First-principles data

formula, space group, theory, result, expt.
B2 CoAl, No. 221, PBE+D3, spin contribution to the Co magnetic moment 0.00 Bohr magnetons, -
Co2FeSi, No. 225, B3LYP, spin contribution to the Co magnetic moment 1.57 Bohr magnetons; spin contribution to the Fe magnetic moment 3.23 Bohr magnetons, "ordered moment = 1.2 μB (L2_1 full Heusler, for Co, 300 K, XMCD at L2), ordered moment = 2.6 μB (L2_1 full Heusler, for Fe, 300 K, XMCD at L2)"
rutile CoF2, -, BLYP, spin contribution to the Co magnetic moment 2.53 Bohr magnetons, "ordered moment = 2.57 μB (for Co, at a low temperature)"
Co2Al5, No. 194, optB86b-vdW, spin contribution to the Co magnetic moment 0.00 Bohr magnetons, -